With r²SCAN, we obtain for RhSnTe (space group P2<sub>1</sub>/c) a minimum nearest-neighbour distance of 2.608 Å.
With optB88-vdW, we obtain for a (100) film of HfPt<sub>2</sub>Cu (about 8 Å thick ({110} on the underlying tetragonal axes), with Ag for the outermost Cu) a WF of 4.89 eV.
With RS-DDH, we obtain for InGaAl3Sb5 (space group R3m) a calculated largest spacing between adjacent energy levels near the Fermi level of 0.656 eV and a calculated energy separation between the highest filled and lowest empty states of 0.656 eV.
Calculations on a Ni-for-Fe substitution (Ni<sub>Fe</sub>) (next to 4 Fe and 4 Ge) in Fe<sub>3</sub>Ge (space group Fm-3m) (1 in 24) with r²SCAN yield a substitution energy E<sub>sub</sub> of -0.69 eV.
Calculations on a Na-for-Li substitution (Na<sub>Li</sub>) in Li<sub>2</sub>Sn<sub>2</sub>Se<sub>3</sub> (space group P-1) (1 in 10) with HSE06 (remark: doubtful: it includes the strain energy of another functional's geometry) yield a substitution energy E<sub>sub</sub> of 0.50 eV.
Calculations on the (010) surface of SrO2 (space group Immm) (10.9 Å film) with HISS (remark: doubtful: it includes the strain energy of another functional's geometry) yield an E<sub>surf</sub> of 0.87 J/m².
With r²SCAN, we obtain for a neutral native In interstitial (In<sub>i</sub>) in In<sub>5</sub>Ga<sub>3</sub>As<sub>5</sub>Sb<sub>3</sub> (space group Cm) (48-atom cell, from the pure elements) (remark: doubtful) a ΔE<sub>f</sub> of 2.06 eV.
Calculations on Co3AlCu3 (space group Cm) with GGA-PBEsol yield a DOS near E<sub>F</sub> (about ±0.4 eV) of 0.716 states/eV per atom, a spin polarisation of the electronic states near the Fermi level of -50.56 % and a max. atomic spin moment m<sub>s</sub> of 1.705 μ_B.
Calculations on the (100) surface of ZrSe2 (space group Pca21) (13.3 Å film) with HSE06@PBE yield an E<sub>vac</sub> − E<sub>VBM</sub> of 4.56 eV. In the lab, ZrSe2 (P-3m1) shows an ionisation energy of 6.12 eV (single crystal, (001) face, photoemission).
Calculations on a Ga-for-Zn substitution (Ga<sub>Zn</sub>) (9-fold site) in LaRh<sub>2</sub>Zn<sub>5</sub> (space group Immm) (1 in 20) with HSE06 yield a DOS near E<sub>F</sub> (about ±0.4 eV) of 0.391 states/eV per atom.
With r²SCAN, we obtain for neutral Mg on the Al site (Mg<sub>Al</sub>) in Mg<sub>4</sub>Pt<sub>5</sub>Al (space group P4/mmm) (40-atom cell) a DOS near E<sub>F</sub> (about ±0.4 eV) of 0.229 states/eV per atom.
Calculations on Mg<sub>4</sub>NiAu<sub>2</sub> (space group R-3m) with r²SCAN yield a DOS near E<sub>F</sub> (about ±0.4 eV) of 0.344 states/eV per atom.
With rVV10, we obtain for VPt3S2Se6 (space group Pm) a V/N of 21.1 Å³ per atom.
With r²SCAN, we obtain for Au<sub>4</sub>Ag<sub>3</sub>Sn<sub>2</sub> (space group C2/m) (remark: without LO-TO splitting) a top zone-centre optical mode of 133 cm-1.
Calculations on Pd<sub>2</sub>Bi<sub>2</sub>TeSe (space group P2<sub>1</sub>) with GGA-PBEsol yield a ΔE<sub>f</sub> of -0.37 eV/atom.
Calculations on neutral H in an interstitial position (H<sub>i</sub>) in Ti<sub>3</sub>Ga (space group Pm-3n) (32-atom cell) with r²SCAN+SOC yield a DOS near E<sub>F</sub> (about ±0.4 eV) of 1.222 states/eV per atom.
Calculations on a neutral missing C atom (V<sub>C</sub>) (site 1 of 2) in TiTaC (space group R3m) (24-atom cell, from the pure elements) with LDA (remark: doubtful: it includes the strain energy of another functional's geometry) yield a ΔE<sub>f</sub> of 2.95 eV.
With MACE-MPA-0 (machine-learned potential), we obtain for LiBS<sub>2</sub> (space group I-42d) a V/N of 14.9 Å³ per atom.
Calculations on Ag2Sn (space group I4/mmm) with r²SCAN yield a DOS near E<sub>F</sub> (about ±0.2 eV) of 0.323 states/eV per atom.
Calculations on the (001) facet of Po (space group Pm-3m) (9.9 Å film) with GGA-PBEsol yield a calculated band gap E<sub>g</sub> of 0.00 eV. In experiments on bulk Po (Pm-3m), the band gap is 0 eV (metallic, no gap).
With GGA-PBEsol, we obtain for In<sub>2</sub>Ga<sub>7</sub>BN<sub>10</sub> (space group P1) (remark: doubtful: it relaxed to a cell whose proportions differ from the given one's by over 8%) an E<sub>mix</sub> (ref. InGa<sub>4</sub>N<sub>5</sub> and InB<sub>4</sub>N<sub>5</sub>, both Cm) of 46.12 meV per atom and an orientationally averaged effective hole mass (harmonic average) of 0.366 mₑ.
With r²SCAN, we obtain for neutral Cu on the Ru site (Cu<sub>Ru</sub>) in Sc<sub>4</sub>RuCu<sub>2</sub>Zn (space group R-3m) (32-atom cell) a DOS near E<sub>F</sub> (about ±0.4 eV) of 0.650 states/eV per atom.
With HSE06, we obtain for the (001) facet of Ag<sub>2</sub>Te<sub>2</sub>Se (space group C2/m) (17.1 Å film) (remark: doubtful: it includes the strain energy of another functional's geometry) an E<sub>surf</sub> of 0.72 J/m².
With HSE06, we obtain for LaY<sub>5</sub>As<sub>3</sub>P<sub>3</sub> (space group Cm) (remark: doubtful: it includes the strain energy of another functional's geometry) an E<sub>mix</sub> (ref. LaY<sub>5</sub>As<sub>6</sub> and LaY<sub>5</sub>P<sub>6</sub>, both C2/m) of 4.885 meV per atom.
With WC, we obtain for Ti<sub>5</sub>In<sub>6</sub> (space group Immm) a DOS near E<sub>F</sub> (about ±0.4 eV) of 0.901 states/eV per atom.
Calculations on neutral Mg on the Ga site (Mg<sub>Ga</sub>) in Mg<sub>3</sub>Y<sub>3</sub>PdGa<sub>2</sub> (space group P31m) (27-atom cell) with optB88-vdW yield a DOS near E<sub>F</sub> (about ±0.4 eV) of 0.746 states/eV per atom.
With GGA-PBEsol, we obtain for a Ge-for-Si substitution (Ge<sub>Si</sub>) (next to 3 Fe) in Zr<sub>3</sub>FeSi<sub>3</sub> (space group C2/m) (1 in 18) a DOS near E<sub>F</sub> (about ±0.4 eV) of 0.545 states/eV per atom.
With rVV10, we obtain for a neutral missing Se atom (V<sub>Se</sub>) (site 1 of 5) in NbW<sub>3</sub>S<sub>3</sub>Se<sub>5</sub> (space group Pm) (24-atom cell, from the pure elements) a ΔE<sub>f</sub> of 2.27 eV.
With HSE06, we obtain for MgLa3Pt2AuIn2 (space group Amm2) (remark: doubtful: it includes the strain energy of another functional's geometry) a ΔE<sub>f</sub> of -0.99 eV/atom.
With HSE06, we obtain for a Li-for-Hg substitution (Li<sub>Hg</sub>) (site 2 of 3) in Hg<sub>3</sub>Zn<sub>3</sub>SeTe<sub>5</sub> (space group Pm) (1 in 6) a substitution energy E<sub>sub</sub> of -0.49 eV.
Calculations on the (010) facet of MgLa<sub>2</sub>ZrO<sub>6</sub> (space group P2<sub>1</sub>/c) (11.5 Å film) with TM yield an electron affinity (EA) of 2.36 eV.
With r²SCAN, we obtain for the (010) surface of TaW3 (space group Immm) (4.5 Å film) a DOS near E<sub>F</sub> (about ±0.2 eV) of 1.122 states/eV per atom.